Relaxed structures from a DFT study of Co on Ba's site in BaTiO3 (P4mm)

They can include metastable forms and reference structures, such as a clean host or a free molecule. Learned potentials proposed many of the starting structures, and made any amorphous part.

A periodic cell (Ba11CoO36Ti12, charge +3), relaxed in r2SCAN with forces of up to 0.23 eV/Å left:
60
Lattice="-3.972 -7.944 -4.1134 3.972 -7.944 4.1134 -7.944 3.972 4.1134" pbc="T T T"
Ti -5.856 -6.023 -2.204
O -1.951 -11.939 -1.989
O -3.963 -9.964 -2.005
O -5.972 -7.936 -2.001
O -1.949 -7.945 -2.016
O -7.96 -5.924 -1.994
O -3.956 -5.925 -2.017
O -1.937 -3.938 -2.006
Ba -3.974 -7.959 -0.072
Ba -0.026 -11.91 -0.004
Ba -7.946 -3.991 -0.015
Ba -3.991 -3.997 -0.033
Ba -0.022 -3.993 -0.013
O -2.034 -13.853 0.102
O -1.998 -9.918 0.134
O -9.894 -6.015 0.104
O -5.965 -5.987 0.109
O -1.989 -5.981 0.091
O -5.967 -1.972 0.107
O -2.024 -2.02 0.063
O -6.001 -9.972 0.247
Ti -2.05 -5.994 1.908
Ti -10.006 -5.887 1.907
Ti -6.027 -5.944 1.925
Ti -9.951 -2.064 1.905
Ti -5.992 -2.011 1.923
Ti -1.959 -1.951 1.863
Ti -1.992 -9.953 1.959
Ti 1.88 -10.037 2.034
Ti 1.863 -5.849 2.048
O -1.969 -11.882 2.111
O -3.988 -9.958 2.132
O 0.02 -9.881 2.11
Ti -5.848 -9.821 2.066
O -5.998 -7.958 2.144
O -1.991 -7.931 2.127
O -7.919 -5.96 2.112
O -3.963 -5.984 2.077
O 0.014 -5.999 2.129
O -5.962 -3.971 2.061
O -1.961 -3.972 2.07
O -7.919 -1.995 2.111
O -3.961 -1.964 2.071
O -5.993 0.02 2.133
O -6.191 -11.907 2.34
O -7.941 -10.175 2.32
O 2.229 -7.936 2.335
Ba -3.965 -3.956 3.849
Ba -3.948 -7.909 4.115
Ba -0.004 -7.947 4.119
Ba -7.947 -3.976 4.084
Ba -0.036 -3.952 4.102
Ba -3.961 -0.045 4.099
O -5.904 -9.875 4.217
O -5.9 -5.894 4.323
O -5.912 -2.046 4.333
O -2.042 -5.893 4.354
Ti -1.856 -6.056 6.18
O -3.969 -5.694 6.442
Co -3.975 -3.965 6.789

A periodic cell (Ba25CoO78Ti26, atomic moments summing to 2.9 μB), relaxed in r2SCAN:
130
Lattice="11.9159 3.972 0 0 11.9159 -4.1134 3.972 0 12.3402" pbc="T T T"
Ti 5.916 9.933 -2.157
Ti 1.91 9.995 -2.201
Ti 9.911 9.98 -2.159
Ti 9.96 13.962 -2.209
O 1.985 7.925 -2.009
O 5.965 7.926 -2.002
O 3.985 9.922 -2.01
O 7.962 9.912 -2.009
O 11.923 9.914 -2.004
O 2.01 11.911 -1.976
O 5.97 11.907 -2.007
O 9.94 11.899 -2.013
O 7.951 13.899 -2.016
O 11.914 13.871 -1.978
Ba 3.974 3.969 -0.015
Ba 7.971 3.971 -0.026
Ba 3.962 7.947 -0.032
Ba 7.949 7.942 -0.03
Ba 11.916 7.915 -0.029
Ba 3.973 11.913 -0.041
Ba 7.954 11.922 -0.04
Ba 11.912 11.911 -0.022
O 1.998 1.991 0.109
O 5.961 1.981 0.103
O 1.986 5.953 0.106
O 5.962 5.956 0.105
O 9.925 5.966 0.108
O 1.98 9.928 0.117
O 5.966 9.926 0.104
O 9.934 9.927 0.109
O 9.934 13.905 0.128
Ti 1.94 1.933 1.909
Ti 5.952 1.982 1.947
Ti 1.996 5.922 1.947
Ti 5.989 5.947 1.946
Ti 9.989 5.903 1.906
Ti 1.978 9.903 1.945
Ti 5.969 9.913 1.941
Ti 9.94 9.895 1.948
Ti 9.931 13.884 1.954
O 3.983 1.977 2.1
O 1.986 3.978 2.102
O 5.958 3.972 2.103
O 9.911 3.972 2.134
O 3.972 5.961 2.104
O 7.941 5.955 2.1
O 11.921 5.982 2.135
O 5.965 7.946 2.104
O 1.985 7.95 2.11
O 9.936 7.952 2.104
O 3.98 9.931 2.094
O 7.946 9.93 2.107
O 11.918 9.935 2.108
O 5.965 11.919 2.094
O 9.927 11.923 2.113
O 11.919 13.907 2.117
Ba 3.974 11.91 3.983
Ba 3.966 3.954 4.064
Ba 7.948 3.967 4.078
Ba 11.911 3.968 4.077
Ba 3.975 7.937 4.071
Ba 7.962 7.925 4.073
Ba 11.918 7.938 4.082
Ba 7.948 11.91 4.077
Ba 11.919 11.905 4.077
O 1.981 1.984 4.239
O 5.964 1.988 4.225
O 5.958 5.957 4.234
O 9.935 5.955 4.247
O 5.955 9.937 4.237
O 9.932 9.928 4.24
O 13.906 9.928 4.239
O 9.931 13.898 4.243
O 13.914 13.91 4.243
Ti 5.964 1.974 6.061
Ti 5.959 5.929 6.069
Ti 9.931 5.943 6.074
Ti 13.893 5.939 6.064
Ti 5.997 9.894 6.079
Ti 9.958 9.923 6.079
Ti 13.919 9.897 6.076
Ti 9.926 13.897 6.08
Ti 13.878 13.867 6.084
O 3.978 1.995 6.213
O 7.94 1.997 6.227
O 5.958 3.981 6.223
O 9.931 3.981 6.236
O 13.9 3.977 6.215
O 3.974 5.96 6.225
O 7.936 5.969 6.227
O 11.919 5.967 6.233
O 5.937 7.965 6.22
O 9.926 7.957 6.232
O 13.902 7.954 6.229
O 11.919 9.941 6.224
O 7.928 9.954 6.22
O 9.94 11.921 6.23
O 13.925 11.935 6.224
O 11.934 13.918 6.219
O 3.977 10.023 6.286
O 5.862 11.908 6.294
Co 3.978 11.908 7.052
Ba 3.97 3.972 8.203
Ba 7.943 3.972 8.199
Ba 11.916 3.968 8.199
Ba 7.94 7.944 8.204
Ba 11.909 7.949 8.207
Ba 3.97 7.975 8.196
Ba 7.915 11.913 8.202
Ba 11.909 11.911 8.212
O 5.955 5.954 8.344
O 5.965 9.917 8.341
O 9.928 9.927 8.338
O 13.907 9.927 8.336
O 13.892 13.889 8.33
O 5.95 1.971 8.354
O 13.914 5.942 8.352
O 9.93 5.953 8.352
Ti 5.981 2.026 10.198
Ti 5.926 6.014 10.186
Ti 9.894 5.956 10.193
Ti 13.866 5.995 10.197
O 7.932 1.956 10.334
O 5.939 3.934 10.336
O 9.924 3.958 10.344
O 7.946 5.94 10.336
O 11.938 5.923 10.332
O 13.93 7.909 10.334
O 3.976 1.876 10.404
O 14.006 3.965 10.411

A periodic cell (Ba11CoO36Ti12, charge +2, net moment 3 μB), relaxed in HSE06 with forces of up to 0.14 eV/Å left:
60
Lattice="-3.972 -7.944 -4.1134 3.972 -7.944 4.1134 -7.944 3.972 4.1134" pbc="T T T"
Ti -5.854 -6.033 -2.219
O -1.941 -11.955 -1.978
O -3.956 -9.964 -1.993
O -5.983 -7.929 -1.993
O -1.944 -7.945 -2.004
O -7.981 -5.915 -1.98
O -3.954 -5.918 -1.999
O -1.93 -3.922 -1.994
Ba -3.98 -7.948 -0.081
Ba -0.026 -11.927 -0.01
Ba -7.949 -3.989 -0.023
Ba -3.998 -3.995 -0.035
Ba -0.026 -3.973 -0.018
O -9.881 -6.023 0.147
O -1.987 -5.98 0.126
O -5.969 -1.967 0.139
O -2.036 -2.029 0.11
O -2.042 -13.844 0.152
O -1.998 -9.919 0.164
O -5.97 -5.983 0.152
O -5.991 -9.961 0.251
Ti -1.993 -9.965 1.943
Ti -2.059 -5.998 1.907
Ti -10.023 -5.883 1.888
Ti -6.046 -5.94 1.928
Ti -9.957 -2.073 1.893
Ti -5.999 -2.013 1.917
Ti -1.967 -1.955 1.853
Ti 1.885 -10.042 1.988
Ti -5.856 -9.819 2.022
Ti 1.87 -5.846 1.997
O -1.965 -11.864 2.13
O -4 -9.965 2.137
O 0.035 -9.872 2.113
O -1.992 -7.935 2.132
O -7.906 -5.959 2.133
O -3.953 -5.98 2.092
O 0.041 -6.009 2.125
O -5.958 -3.97 2.079
O -1.96 -3.979 2.086
O -7.915 -1.989 2.126
O -3.969 -1.96 2.087
O -6.003 0.033 2.131
O -6.003 -7.973 2.151
O -6.189 -11.915 2.334
O -7.936 -10.161 2.332
O 2.225 -7.938 2.325
Ba -3.951 -3.954 3.816
Ba -3.949 -7.914 4.09
Ba 0.011 -7.945 4.097
Ba -7.956 -3.971 4.069
Ba -0.028 -3.959 4.076
Ba -3.961 -0.031 4.075
O -5.89 -9.872 4.263
O -5.91 -5.907 4.315
O -2.018 -5.91 4.339
O -5.914 -2.028 4.324
Ti -1.862 -6.06 6.122
O -3.974 -5.72 6.431
Co -3.975 -3.972 6.733

A periodic cell (Ba11CoO36Ti12, charge -1, net moment 2 μB), relaxed in HSE06 with forces of up to 0.14 eV/Å left:
60
Lattice="-3.972 -7.944 -4.1134 3.972 -7.944 4.1134 -7.944 3.972 4.1134" pbc="T T T"
Ti -5.95 -6.017 -2.201
O -2.004 -11.911 -1.98
O -3.965 -9.948 -1.954
O -5.98 -7.941 -1.958
O -1.947 -7.945 -1.955
O -7.928 -5.958 -1.979
O -3.962 -5.937 -1.961
O -1.992 -3.974 -1.993
Ba -0.03 -11.92 -0.017
Ba -3.996 -7.954 -0.031
Ba -7.966 -3.987 -0.027
Ba -3.992 -3.977 -0.04
O -9.907 -5.984 0.145
O -1.978 -5.972 0.149
O -5.952 -1.98 0.144
O -2.003 -2.013 0.125
O -2.024 -13.868 0.151
O -5.977 -9.932 0.216
O -1.992 -9.921 0.172
O -5.958 -5.971 0.166
Ti -2.013 -5.969 1.941
Ti -10.026 -5.906 1.909
Ti -10.02 -2.042 1.908
Ti -6.004 -1.982 1.943
Ti -1.972 -1.939 1.883
Ti -6.009 -9.93 2.011
Ti -2.028 -9.95 1.968
Ti -6.025 -5.978 1.959
O -1.972 -11.896 2.131
O -3.948 -9.925 2.146
O 0.038 -9.916 2.127
O -1.97 -7.93 2.141
O 2.062 -7.94 2.147
O -7.918 -5.959 2.13
O -3.933 -5.96 2.115
O 0.033 -5.976 2.131
O -5.947 -3.965 2.118
O -1.958 -3.974 2.11
O -7.907 -1.988 2.12
O -3.937 -1.987 2.105
O -5.931 -0.007 2.135
O -5.957 -11.916 2.166
O -7.94 -9.861 2.182
O -5.934 -7.927 2.155
Ba -3.975 -3.965 3.915
Ba -3.976 -7.936 4.098
Ba 0.021 -7.946 4.074
Ba -7.938 -3.978 4.099
Ba -0.032 -3.97 4.095
Ba -7.963 0.005 4.08
Ba -3.985 -0.012 4.089
O -5.933 -9.909 4.253
O -5.937 -5.952 4.275
O -1.992 -5.948 4.298
O -5.938 -1.986 4.283
Ti -5.973 -5.982 6.088
Ti -2.002 -5.973 6.102
Ti -5.98 -1.954 6.093
O -3.954 -6.016 6.279
Co -3.923 -3.963 6.88

A periodic cell (Ba11CoO36Ti12, charge +3), relaxed in HSE06 with forces of up to 0.17 eV/Å left:
60
Lattice="-3.972 -7.944 -4.1134 3.972 -7.944 4.1134 -7.944 3.972 4.1134" pbc="T T T"
O -3.794 -8.132 -3.928
Ti -5.807 -6.127 -2.189
O -5.956 -7.939 -1.967
O -3.92 -5.944 -1.959
O -3.83 -10.019 -1.94
O -8.045 -5.937 -1.925
Ti -2.022 -9.938 -1.696
Ba -3.976 -7.964 -0.008
Ba -7.976 -4.024 -0.012
Ba -3.933 -4.042 -0.009
Ba -0.014 -4 -0.01
O -1.932 -9.983 0.079
O -5.949 -6 0.142
O -1.918 -5.993 0.108
O -1.985 -2.084 0.111
O -5.936 -1.984 0.056
O -2.021 -13.845 0.187
O -5.945 -9.973 0.214
Ti -2.03 -6.074 1.913
Ti -6.047 -5.976 1.918
Ti -9.959 -2.147 1.932
Ti -1.966 -2.058 1.861
Ti -5.999 -2.044 1.943
Ti -5.874 -9.884 1.983
O -9.806 -7.952 2.046
O -7.92 -5.985 2.029
O -3.951 -9.985 2.126
O 0.069 -9.913 2.115
O -5.982 -8.007 2.125
O -1.941 -7.954 2.088
O -3.903 -6 2.068
O 0.151 -6.027 2.09
O -5.923 -3.983 2.058
O -1.907 -3.969 2.099
O -7.824 -2.021 2.111
O -3.9 -1.998 2.067
O -9.838 0.019 2.103
O -5.979 0.033 2.137
O -1.933 -11.837 2.156
Ti -1.963 -10.035 2.171
O -9.811 -4.031 2.174
O -7.869 -10.174 2.285
Ba -3.944 -3.992 3.839
Ba -3.922 -0.077 4.037
Ba -7.897 -8.068 4.131
Ba -3.983 -7.967 4.072
Ba 0.138 -7.993 4.067
O -1.935 -5.998 4.144
Ba -7.88 -3.985 4.138
Ba 0.005 -4.024 4.114
O -5.858 -2.034 4.246
O -5.836 -9.936 4.301
O -5.914 -5.963 4.27
Ti -1.893 -6.075 5.899
Ti -5.991 -6.098 6.078
Ti -5.979 -1.925 6.055
O -2.138 -4.053 6.341
O -5.656 -3.99 6.346
O -3.883 -5.813 6.361
Co -3.907 -4.022 6.855

A periodic cell (Ba11CoO36Ti12, charge +3, net moment 2 μB), relaxed in HSE06:
60
Lattice="-3.972 -7.944 -4.1134 3.972 -7.944 4.1134 -7.944 3.972 4.1134" pbc="T T T"
O -3.845 -8.08 -3.935
Ti -5.818 -6.126 -2.195
O -3.822 -10.017 -1.954
O -5.956 -7.939 -1.964
O -3.922 -5.945 -1.962
O -8.034 -5.94 -1.931
Ti -2.013 -9.944 -1.702
Ba -3.977 -7.966 -0.01
Ba -7.969 -4.021 -0.006
Ba -3.931 -4.04 -0.007
Ba -0.013 -4.001 -0.012
O -1.936 -9.984 0.078
O -5.947 -6.002 0.144
O -1.92 -5.993 0.114
O -1.985 -2.083 0.107
O -5.934 -1.983 0.055
O -2.02 -13.844 0.181
O -5.938 -9.977 0.22
Ti -2.028 -6.078 1.917
Ti -6.039 -5.984 1.918
Ti -9.961 -2.149 1.935
Ti -1.967 -2.057 1.857
Ti -5.999 -2.049 1.938
Ti -5.868 -9.891 1.989
O -9.804 -7.959 2.049
O -7.92 -5.987 2.031
O -3.945 -9.986 2.126
O 0.064 -9.915 2.112
O -5.978 -8.011 2.128
O -1.941 -7.951 2.087
O -3.908 -6.003 2.072
O 0.146 -6.025 2.087
O -5.923 -3.982 2.06
O -1.905 -3.963 2.1
O -7.822 -2.018 2.111
O -3.9 -1.993 2.069
O -9.838 0.018 2.104
O -5.977 0.039 2.142
O -1.935 -11.843 2.155
Ti -1.961 -10.039 2.167
O -9.811 -4.034 2.171
O -7.867 -10.179 2.276
Ba -3.94 -3.991 3.844
Ba -3.919 -0.08 4.041
Ba -7.896 -8.065 4.131
Ba -3.978 -7.969 4.075
Ba 0.138 -7.994 4.066
O -1.933 -5.994 4.149
Ba -7.879 -3.986 4.134
Ba 0.005 -4.022 4.106
O -5.86 -2.034 4.248
O -5.838 -9.935 4.303
O -5.914 -5.964 4.269
Ti -1.888 -6.071 5.905
Ti -5.995 -6.097 6.078
Ti -5.983 -1.931 6.056
O -5.674 -3.993 6.349
O -3.887 -5.811 6.361
O -2.122 -4.059 6.367
Co -3.909 -4.025 6.847

A periodic cell (Ba11CoO36Ti12, charge +3, net moment 2 μB), relaxed in HSE06 with forces of up to 0.13 eV/Å left:
60
Lattice="-3.972 -7.944 -4.1134 3.972 -7.944 4.1134 -7.944 3.972 4.1134" pbc="T T T"
Ti -5.903 -5.814 -2.222
O -1.952 -11.944 -1.993
O -3.97 -9.938 -1.996
O -5.957 -7.958 -2.026
O -1.949 -7.938 -1.994
O -7.948 -5.961 -1.967
O -4.001 -5.95 -2.002
O -1.955 -3.943 -2.008
Ba -3.997 -7.939 -0.068
Ba -7.968 -3.98 -0.005
Ba -4.009 -4.009 -0.032
O -2.054 -13.789 0.143
O -9.879 -6.011 0.143
O -1.99 -5.988 0.132
O -2.032 -2.091 0.076
O -5.949 -1.965 0.147
O -2.005 -9.913 0.182
O -5.974 -5.981 0.157
O -5.987 -9.965 0.259
Ti -1.976 -2.103 1.827
Ti -1.995 -9.887 1.946
Ti -2.058 -6.019 1.904
Ti -10.032 -5.872 1.879
Ti -6.046 -5.938 1.93
Ti -9.994 -2.078 1.889
Ti -6.032 -2.009 1.92
Ti 1.883 -10.056 1.996
Ti -5.856 -9.827 2.023
Ti 1.869 -5.844 2.001
O -1.976 -11.894 2.136
O -3.988 -9.963 2.15
O 0.02 -9.89 2.109
O -1.988 -7.953 2.132
O -3.934 -5.986 2.095
O 0.04 -6.012 2.121
O -7.903 -5.945 2.132
O -5.927 -3.955 2.081
O -1.957 -3.986 2.086
O -7.905 -1.99 2.114
O -3.881 -1.905 2.101
O -5.994 0.029 2.138
O -5.996 -7.971 2.15
O -6.177 -11.921 2.328
O -7.932 -10.165 2.332
O 2.232 -7.941 2.34
Ba -3.966 -3.964 3.833
Ba 0.043 -7.953 4.1
Ba -7.956 -7.934 4.067
Ba -3.962 -7.909 4.105
Ba -7.939 -3.97 4.062
Ba -0.038 -3.938 4.071
Ba -7.957 -0.013 4.072
Ba -3.984 -0.031 4.133
O -5.902 -9.881 4.266
O -5.915 -5.909 4.32
O -1.997 -5.923 4.338
O -5.909 -2.029 4.323
Ti -1.86 -6.069 6.116
O -3.964 -5.73 6.415
Co -3.965 -3.979 6.732

A periodic cell (Ba11CoO36Ti12, net moment 1 μB), relaxed in HSE06 with forces of up to 0.13 eV/Å left:
60
Lattice="-3.972 -7.944 -4.1134 3.972 -7.944 4.1134 -7.944 3.972 4.1134" pbc="T T T"
Ti -5.895 -6.022 -2.197
O -1.959 -11.956 -1.972
O -3.959 -9.966 -1.963
O -5.983 -7.935 -1.96
O -1.945 -7.946 -1.964
O -7.97 -5.944 -1.973
O -3.962 -5.917 -1.963
O -1.957 -3.927 -1.984
Ba -3.983 -7.95 -0.045
Ba -7.968 -3.984 -0.025
Ba -3.993 -3.976 -0.031
O -1.981 -5.97 0.143
O -5.967 -1.965 0.144
O -2.023 -2.024 0.133
O -2.032 -13.853 0.167
O -5.962 -9.946 0.215
O -1.994 -9.926 0.173
O -9.885 -6.016 0.16
O -5.968 -5.98 0.164
Ti -6.03 -5.967 1.946
Ti -2.023 -5.983 1.929
Ti -10.01 -5.904 1.908
Ti -9.975 -2.048 1.912
Ti -5.998 -1.988 1.932
Ti -1.96 -1.948 1.881
Ti -1.997 -9.961 1.959
Ti -5.922 -9.907 1.998
O -1.974 -11.88 2.141
O -3.983 -9.941 2.142
O 0.021 -9.903 2.122
O -5.981 -7.963 2.15
O -1.983 -7.932 2.134
O -7.913 -5.96 2.136
O -3.949 -5.973 2.108
O 0.031 -5.984 2.123
O -5.955 -3.968 2.1
O -1.968 -3.978 2.104
O -7.92 -1.986 2.13
O -3.968 -1.966 2.105
O -5.987 0.025 2.134
O -7.935 -10.053 2.218
O -6.022 -11.913 2.263
O 2.066 -7.94 2.252
Ba -3.965 -3.959 3.864
Ba -7.964 -7.978 4.086
Ba -3.967 -7.917 4.097
Ba 0.028 -7.942 4.086
Ba -7.941 -3.976 4.082
Ba -0.012 -3.975 4.082
Ba -7.96 0.028 4.075
Ba -3.982 -0.025 4.087
O -5.905 -9.874 4.275
O -5.943 -5.931 4.281
O -1.985 -5.932 4.304
O -5.945 -2.006 4.286
Ti -6.004 -5.996 6.082
Ti -1.922 -5.987 6.097
Ti -6.021 -1.947 6.085
O -3.966 -5.832 6.319
Co -3.972 -3.973 6.732

A periodic cell (Ba11CoO36Ti12, net moment 3 μB), relaxed in HSE06 with forces of up to 0.10 eV/Å left:
60
Lattice="-3.972 -7.944 -4.1134 3.972 -7.944 4.1134 -7.944 3.972 4.1134" pbc="T T T"
Ti -5.893 -6.034 -2.195
O -1.963 -11.942 -1.987
O -3.956 -9.954 -1.957
O -5.977 -7.93 -1.954
O -1.952 -7.944 -1.959
O -7.972 -5.943 -1.985
O -3.964 -5.925 -1.963
O -1.965 -3.938 -1.997
Ba -3.979 -7.946 -0.029
Ba -7.971 -3.984 -0.041
Ba -3.985 -3.976 -0.025
O -1.981 -5.963 0.143
O -5.96 -1.975 0.144
O -2.001 -2 0.136
O -2.005 -13.881 0.162
O -5.96 -9.931 0.189
O -1.99 -9.927 0.164
O -9.917 -5.98 0.155
O -5.961 -5.968 0.16
Ti -6.033 -5.956 1.949
Ti -2.032 -5.979 1.935
Ti -10.025 -5.9 1.913
Ti -9.979 -2.051 1.916
Ti -5.996 -1.996 1.937
Ti -1.978 -1.961 1.894
Ti -1.994 -9.968 1.953
Ti -5.938 -9.902 1.975
O -1.972 -11.881 2.131
O -3.984 -9.943 2.135
O 0.025 -9.906 2.118
O -5.973 -7.96 2.139
O -1.979 -7.93 2.132
O -7.91 -5.954 2.123
O -3.941 -5.961 2.115
O 0.042 -5.979 2.122
O -5.946 -3.966 2.111
O -1.967 -3.967 2.114
O -7.92 -1.988 2.118
O -3.957 -1.972 2.108
O -5.98 0.021 2.127
O -6.039 -11.915 2.205
O -7.931 -10.021 2.201
O 2.081 -7.939 2.193
Ba -3.965 -3.96 3.958
Ba -7.965 -7.972 4.073
Ba -3.969 -7.933 4.086
Ba 0.031 -7.948 4.073
Ba -7.947 -3.972 4.091
Ba -0.009 -3.978 4.085
Ba -7.97 0.022 4.072
Ba -3.986 -0.011 4.083
O -5.934 -9.909 4.273
O -5.946 -5.946 4.262
O -1.984 -5.945 4.278
O -5.945 -1.991 4.265
Ti -5.991 -6.005 6.065
Ti -1.933 -5.995 6.075
Ti -6.012 -1.94 6.067
O -3.97 -5.868 6.301
Co -3.976 -3.978 7.035

A periodic cell (Ba11CoO36Ti12, charge +3), relaxed in DD-RSH-CAM with forces of up to 0.15 eV/Å left:
60
Lattice="-3.972 -7.944 -4.1134 3.972 -7.944 4.1134 -7.944 3.972 4.1134" pbc="T T T"
O -3.888 -8.03 -3.961
Ti -5.788 -6.133 -2.184
O -5.953 -7.946 -1.962
O -3.915 -5.955 -1.955
O -3.821 -10.016 -1.948
O -8.07 -5.944 -1.931
Ti -2.006 -9.947 -1.69
Ba -3.977 -7.962 0
Ba -7.962 -4.024 -0.021
Ba -3.925 -4.037 -0.01
Ba -0.014 -4.017 -0.013
O -1.939 -9.981 0.084
O -5.954 -6.004 0.146
O -1.921 -5.998 0.126
O -1.971 -2.076 0.118
O -5.934 -1.987 0.053
O -2.011 -13.849 0.205
O -5.938 -9.977 0.225
Ti -2.029 -6.075 1.92
Ti -6.039 -5.977 1.912
Ti -9.934 -2.156 1.938
Ti -1.949 -2.053 1.856
Ti -5.988 -2.039 1.908
Ti -5.871 -9.892 1.984
O -7.923 -5.987 2.046
O -3.942 -9.984 2.128
O 0.072 -9.913 2.117
O -9.808 -7.959 2.072
O -5.974 -8.016 2.128
O -1.942 -7.95 2.092
O -3.913 -6.002 2.066
O 0.152 -6.027 2.094
O -5.928 -3.989 2.052
O -1.913 -3.96 2.095
O -7.826 -2.031 2.103
O -3.911 -1.993 2.064
O -9.838 0.016 2.11
O -5.987 0.027 2.113
O -1.929 -11.832 2.151
Ti -1.96 -10.032 2.151
O -9.816 -4.045 2.172
O -7.863 -10.178 2.27
Ba -3.95 -3.983 3.83
Ba -3.922 -0.078 4.039
Ba -7.885 -8.07 4.134
Ba -3.981 -7.97 4.07
Ba 0.145 -7.988 4.069
O -1.947 -5.986 4.144
Ba -7.872 -3.978 4.13
Ba 0.002 -4.033 4.108
O -5.841 -9.949 4.313
O -5.909 -5.969 4.287
O -5.866 -2.022 4.265
Ti -1.907 -6.073 5.894
Ti -5.991 -6.099 6.082
Ti -5.973 -1.931 6.059
O -5.662 -3.992 6.339
O -3.886 -5.812 6.377
O -2.138 -4.055 6.358
Co -3.91 -4.023 6.826

A periodic cell (Ba11CoO36Ti12, charge +3, net moment 2 μB), relaxed in DD-RSH-CAM:
60
Lattice="-3.972 -7.944 -4.1134 3.972 -7.944 4.1134 -7.944 3.972 4.1134" pbc="T T T"
Ti -5.861 -6.117 -2.227
O -1.954 -11.882 -1.975
O -4.01 -9.933 -2.005
O -1.96 -8.006 -1.975
O -5.967 -7.948 -2.002
O -3.953 -5.953 -1.984
O -7.987 -5.935 -1.999
O -1.951 -3.919 -2.014
Ba -3.977 -4.03 -0.063
Ba -3.97 -7.967 -0.019
Ba -7.948 -4.014 -0.032
O -1.977 -9.937 0.063
O -1.963 -5.971 0.145
O -5.968 -1.973 0.078
O -2.089 -2.024 0.068
O -2.024 -13.855 0.163
O -9.901 -6.011 0.184
O -5.969 -5.998 0.184
O -5.987 -9.943 0.262
Ti -2.117 -2.004 1.814
Ti -5.886 -5.969 1.947
Ti -1.967 -6.047 1.918
Ti -9.969 -2.12 1.915
Ti -6.035 -2.021 1.875
Ti -1.961 -10.027 2
Ti -5.884 -9.869 2.015
O -1.958 -11.826 2.104
O -3.97 -9.957 2.111
O -0.002 -9.881 2.078
O -1.984 -7.881 2.096
O -3.978 -5.956 2.085
O 0.044 -5.969 2.119
O -5.953 -3.956 2.074
O -1.922 -3.874 2.094
O -7.897 -2.01 2.109
O -3.987 -1.959 2.071
O -5.999 0.041 2.108
O -5.976 -7.961 2.156
O 2.17 -7.901 2.249
O -7.938 -5.969 2.174
O -6.134 -11.939 2.304
O -7.926 -10.099 2.292
Ti -9.735 -5.959 2.256
Ba -3.953 -3.954 3.861
Ba 0.023 -7.943 4.047
Ba -7.894 -8.04 4.141
Ba -3.969 -7.937 4.093
Ba -0.025 -4 4.138
Ba -7.868 -3.942 4.123
Ba -3.932 -0.05 4.067
Ba -7.969 0.023 4.068
O -5.887 -9.924 4.298
O -5.923 -5.922 4.291
O -2 -5.922 4.267
O -5.912 -1.975 4.337
Ti -1.9 -6.04 6.04
Ti -6.009 -6.054 6.086
Ti -6.014 -1.916 6.105
O -3.978 -5.764 6.377
Co -3.976 -3.966 6.766

A periodic cell (Ba11CoO36Ti12, charge +2, net moment 3 μB), relaxed in DD-RSH-CAM:
60
Lattice="-3.972 -7.944 -4.1134 3.972 -7.944 4.1134 -7.944 3.972 4.1134" pbc="T T T"
Ti -5.855 -6.034 -2.223
O -1.947 -11.958 -1.983
O -3.954 -9.961 -1.997
O -5.98 -7.928 -1.997
O -1.948 -7.946 -2.006
O -7.987 -5.922 -1.979
O -3.957 -5.921 -2.001
O -1.942 -3.919 -1.999
Ba -3.979 -7.946 -0.079
Ba -0.033 -11.927 -0.017
Ba -7.944 -3.991 -0.021
Ba -3.999 -3.997 -0.031
Ba -0.034 -3.974 -0.022
O -9.887 -6.019 0.147
O -1.988 -5.982 0.133
O -5.968 -1.967 0.148
O -2.032 -2.025 0.109
O -2.036 -13.849 0.155
O -2 -9.918 0.176
O -5.967 -5.983 0.164
O -5.981 -9.952 0.266
Ti -1.97 -1.957 1.846
Ti -1.994 -9.964 1.945
Ti -2.058 -6 1.906
Ti -10.025 -5.885 1.883
Ti -6.044 -5.94 1.931
Ti -9.959 -2.074 1.889
Ti -6 -2.014 1.917
Ti 1.884 -10.042 1.981
Ti -5.854 -9.818 2.025
Ti 1.87 -5.846 1.988
O -1.963 -11.859 2.127
O -3.999 -9.96 2.142
O 0.035 -9.88 2.111
O -1.99 -7.93 2.131
O -7.901 -5.957 2.125
O -3.945 -5.973 2.098
O 0.047 -6.005 2.12
O -5.954 -3.969 2.083
O -1.962 -3.975 2.086
O -7.915 -1.992 2.12
O -3.965 -1.963 2.089
O -6.002 0.034 2.127
O -5.999 -7.975 2.152
O -6.173 -11.917 2.325
O -7.938 -10.146 2.32
O 2.212 -7.937 2.309
Ba -3.948 -3.951 3.832
Ba -3.951 -7.913 4.09
Ba 0.012 -7.947 4.094
Ba -7.956 -3.974 4.063
Ba -0.026 -3.96 4.072
Ba -3.96 -0.029 4.07
O -5.895 -9.877 4.265
O -5.921 -5.917 4.318
O -2.01 -5.92 4.348
O -5.922 -2.017 4.326
Ti -1.862 -6.06 6.12
O -3.978 -5.735 6.418
Co -3.971 -3.971 6.78
